First-principles data

| formula | space group | case | theory | remark | result | measured |
|---|---|---|---|---|---|---|
| MnFe14Si | Cmmm, #65 | +2.25% strain along the [100] axis, no transverse cell relaxation | DFT (PBEsol) | - | average DOS within approximately ±0.4 eV of the Fermi level 1.026 states/eV per atom; spin polarisation in the vicinity of the Fermi level 25.13 %; highest spin moment of any atom 2.292 μ_B; uniaxial stress σ (positive in tension) 6.291 GPa | - |
| Ta2CrTe6 | C2/m | - | rMS-RPBEl | - | average DOS within approximately ±0.2 eV of the Fermi level 0.584 states/eV per atom; spin polarisation in the vicinity of the Fermi level 7.63 %; highest spin moment of any atom 3.076 μ_B | - |
| ZnHgSSe | P3m1, #156 | ε_biax = -4.5% in the (10-10) plane, all other strains zero | GW (G0W0 from r²SCAN) | - | theoretical energy band gap 1.42 eV | - |
| Nb2VMo | P4/mmm, #123 | - | HSE12s | - | stiffness matrix element C44 -30.78 GPa | - |
| CuHg2GaSe3S | P1, #1 | - | M06-SX | doubtful: it includes the strain energy of another functional's geometry | E_rel (reference: Cm ordering, 67% unlike pairs) -14.29 meV/atom | - |
| Ni2In | P-3m1 | - | DFT (PBEsol) | - | V/N 13.3 A^3/atom | Ni2In (P63/mmc): volume = 12.97 Å³/atom (diffraction) |
| In3Ga3PSb5 | Pmm2 | -2.4% biaxial strain in the (001) plane | DFT (PBEsol) | - | theoretical energy band gap 0.00 eV | - |
| C10H4Br4N2 | Cc, #9 | pressurized to 4 GPa | HSE06+D3(BJ) | - | lowest zone-centre optic mode frequency (negative when imaginary) 47.51 cm^-1 | - |